Simulation summary

Task: estimate the PBEsol+D3(BJ) result for InAl3P2As2 in I212121.
Answer: computed energy band gap 1.2 eV

Task: estimate the WC result for Hf1 N4 Ta1 Zr2 in P4mm.
Answer: computed energy band gap 0.0 eV

Task: estimate the GW (G₀W₀@PBE) result for HZO in Pc.
Answer: computed energy band gap 5.4 eV

Task: estimate the HSE06@PBE result for YLuAl2O6 in P-3m1.
Answer: computed energy band gap 5.4 eV

Q: What does vdW-DF give for Ag2V3S6Te in P-62m (+2.4% uniaxial strain along [1-100], other dimensions held)?
A: The computed energy band gap is 0.0 eV.

Task: estimate the RPBE result for MgSn5O6 in Cm (+0.8% uniaxial strain along [010]).
Answer: computed energy band gap 1.2 eV

Task: estimate the GGA-PBEsol result for Cd1 K1 Sb1 in P4/nmm.
Answer: computed energy band gap 0.0 eV

Task: estimate the HSE result for InGa3Sb4 in R3m (at 4 GPa).
Answer: computed energy band gap 0.6 eV
In the lab, Ga0.75In0.25Sb (alloy, F-43m) at ambient pressure shows a band gap of 0.5 eV (polycrystal, 300 K, electrical and optical).

Task: estimate the HSE06@PBE result for W2S3Se in Cm (-1.5% uniaxial strain along [010], other dimensions held).
Answer: computed energy band gap 1.3 eV

Task: estimate the GGA-PBE result for 2H-copper gallium oxide.
Answer: computed energy band gap 0.8 eV
In experiments on CuGaO2 (delafossite), the optical gap is 3.6 eV (direct absorption edge).

Task: estimate the GGA-PBEsol result for B2 ruthenium aluminide (uniaxial strain ∥ [001]: -0.8%).
Answer: computed energy band gap 0.0 eV
In experiments on unstrained RuAl (Pm-3m), the band gap is 0 eV (metallic, no gap).

Task: estimate the HSE06@PBE result for KNa2BN2 in I4/mmm.
Answer: computed energy band gap 3.4 eV

Q: What does GGA-PBE give for Hf5VCN5 in P3m1 (at 8 GPa)?
A: The computed energy band gap is 0.0 eV.

Q: What does GGA-PBEsol give for Pb4SSeTe2 in Pmm2 (+1.6% biaxial strain in the (001) plane)?
A: The computed energy band gap is 0.4 eV.

Q: What does GW (G₀W₀@PBE) give for Cu2 Ga1 In1 O4 in P-3m1?
A: The computed energy band gap is 1.5 eV.

Task: estimate the PBE+D3 result for a freestanding sheet of Bi1 Sb1 Te3 (biaxially strained in plane by -1.5%).
Answer: computed energy band gap 0.9 eV

Task: estimate the WC result for Al3 As1 P2 in I-4m2.
Answer: computed energy band gap 1.4 eV

Task: estimate the r²SCAN result for alpha-magnesium hydride.
Answer: computed energy band gap 4.4 eV

Q: What does HSE03 give for Ge1 O3 Zr1 in Amm2 (1.5 GPa)?
A: The computed energy band gap is 3.2 eV.

Task: estimate the GGA-PBEsol result for Mo1 O9 W2 in P-3m1 (uniaxial strain ∥ [0001]: +3%).
Answer: computed energy band gap 0.2 eV

Q: What does HSE06@PBE give for Cd1 Mg1 Se2 in P3m1?
A: The computed energy band gap is 2.3 eV.

Task: estimate the WC result for B2 Mg1 O6 Sr2 in C2/m.
Answer: computed energy band gap 4.7 eV
As measured, it has an optical gap of 7.21 eV (single crystal, UV cut-off edge in transmission).

Q: What does GGA-PBE give for Cd5Pb3Te8 in Cm?
A: The computed energy band gap is 1.0 eV.

Task: estimate the optB88-vdW result for Re1 S2 Se2 Ta1 in P-6m2.
Answer: computed energy band gap 0.0 eV

Q: What does PBE+D3(BJ) give for CuAu-ordered Ga2AsP in P-4m2 (-4.5% biaxial strain in the (001) plane, other dimensions held)?
A: The computed energy band gap is 0.9 eV.
Experimentally, unstrained Ga2AsP (alloy, F-43m) has a band gap of 2.0 eV (300 K).

Q: What does GGA-PBEsol give for Au1 Mn2 Ni4 Pd1 in Pmmm?
A: The computed energy band gap is 0.0 eV.

Task: estimate the HSEsol result for As4 Ga1 Sb3 in R3m.
Answer: computed energy band gap 0.5 eV

Q: What does B3LYP give for Ga1 In1 Sb2 in P3m1 (under biaxial strain of +2% in the (0001) plane)?
A: The computed energy band gap is 0.0 eV.
When unstrained Ga0.5In0.5Sb (alloy, F-43m) is measured, the band gap is 0.43 eV.

Q: What does vdW-DF-cx give for MnPtTe2 in Pmma (+1% uniaxial strain along [100])?
A: The computed energy band gap is 0.0 eV.

Q: What does GGA-PBE give for GeSi3C3Sn in Pm (+1.5% uniaxial strain along [001])?
A: The computed energy band gap is 0.0 eV.

Task: estimate the DFT-LDA result for Hf3TiS8 in P2/m.
Answer: computed energy band gap 0.2 eV

Q: What does WC give for In1 N4 Sc2 Y1 in Pmm2 (under biaxial strain of -1% in the (001) plane)?
A: The computed energy band gap is 0.6 eV.